{"formula": "Sr3Ni2Ir7", "sg": "R-3m, No. 166", "xc": "r2SCAN meta-GGA", "worst-axis ρ0λ [×10⁻¹⁶ Ω m²]": 19.9}
{"formula": "Ca2Cu15Zn2", "sg": "R-3m", "xc": "r2SCAN meta-GGA", "ε2 at 0.5 eV excluding the intraband (Drude) term": 121, "ε2 at 0.75 eV excluding the intraband (Drude) term": 71, "ε2 at 1 eV excluding the intraband (Drude) term": 28, "ε2 at 1.25 eV excluding the intraband (Drude) term": 16, "ε2 at 1.5 eV excluding the intraband (Drude) term": 10, "ε2 at 2 eV excluding the intraband (Drude) term": 8.6}
{"formula": "SmBiW2O9", "sg": "Pnma, No. 62", "xc": "r2SCAN meta-GGA", "V/N [Å³/atom]": 14.2, "measured": "volume 14.09 Å³/atom (293 K, diffraction)"}
{"formula": "ScIn", "sg": "P4/mmm, No. 123", "xc": "r2SCAN meta-GGA", "shortest Sc–In distance [angstrom]": 3.14}
{"formula": "BiAuOS", "sg": "P2_1, No. 4", "xc": "r2SCAN shifted to the HSE06 gap", "refractive index in the long-wavelength limit": 2.80, "ion-clamped dielectric constant": 7.84, "index of refraction at 589 nm": 3.17, "birefringence Δn at long wavelengths": 0.067, "Δn(589 nm)": 0.161, "photon energy hν at the 1 per micron onset of direct absorption [eV]": 2.16}
{"formula": "lithium hexachloroiridate(IV)", "sg": "Pnnm, No. 58", "xc": "HSE06 hybrid DFT", "max. abs. magnetic moment per Ir atom (within atomic spheres) [μ_B]": 0.59}
{"formula": "MnNb3Te6", "sg": "P6322", "xc": "r2SCAN+rVV10", "heat of formation [eV per atom]": -0.56}
{"formula": "Cu3VSe2S2", "sg": "Cmm2, No. 35", "xc": "r2SCAN meta-GGA", "bulk modulus [GPa]": 44}
{"formula": "C8H8Br2", "sg": "P21/c", "xc": "r2SCAN+rVV10", "m*_DOS (electrons) [m_0]": 1.2, "conduction-band effective DOS at 300 K [per cm³]": 3.4e+19, "E_CB2 − E_CB1 [eV]": 0.23, "effective mass of a hole (m*h) [m_0]": 5.7, "density of states effective mass of holes [m_0]": 10, "300 K effective density of valence-band states NV [per cm³]": 8e+20}
{"formula": "Pd2Cu2Sb", "sg": "R-3m", "xc": "r2SCAN meta-GGA", "volume-normalised absorption cross-section of a small spherical particle in water over 400–700 nm [μm²/μm³]": 27, "volume-normalised absorption cross-section of a small spherical particle in water over 700–1350 nm [μm²/μm³]": 4.7}
{"formula": "Mg6Pt", "sg": "Cmcm, No. 63", "xc": "r2SCAN meta-GGA", "free-carrier plasma energy without interband screening [eV]": 5.44, "lowest bare plasma energy over all polarisations [eV]": 4.59, "energy of the lowest plasmon mode [eV]": 11.35, "Q_LSP (−ε′/ε″) at 633 nm": 1.5, "percentage of solar radiation absorbed by an opaque slab [%]": 20, "visible light transmission (VLT) through a 10 nm film [%]": 26}
{"formula": "Mg4Pd2Sn5", "sg": "P2/m", "case": "119Sn Mössbauer spectrum", "xc": "r2SCAN meta-GGA", "mean isomer shift δ with respect to CaSnO3 or SnO2 [mm/s]": 2.39}